Simulation summary

formula & space group & case & functional & average volume per atom [Å3/atom] & expt. \\
\hline
triclinic MgTlAlSeTe3 & P1, no. 1 & - & hybrid DFT (HSE06) & 32.8 & - \\
Heusler TiCu2Al & - & (110) plane strained biaxially by -1% & DFT (r2SCAN) & 13.2 & unstrained TiCu2Al (Fm-3m): volume = 13.66 Å³/atom (diffraction) \\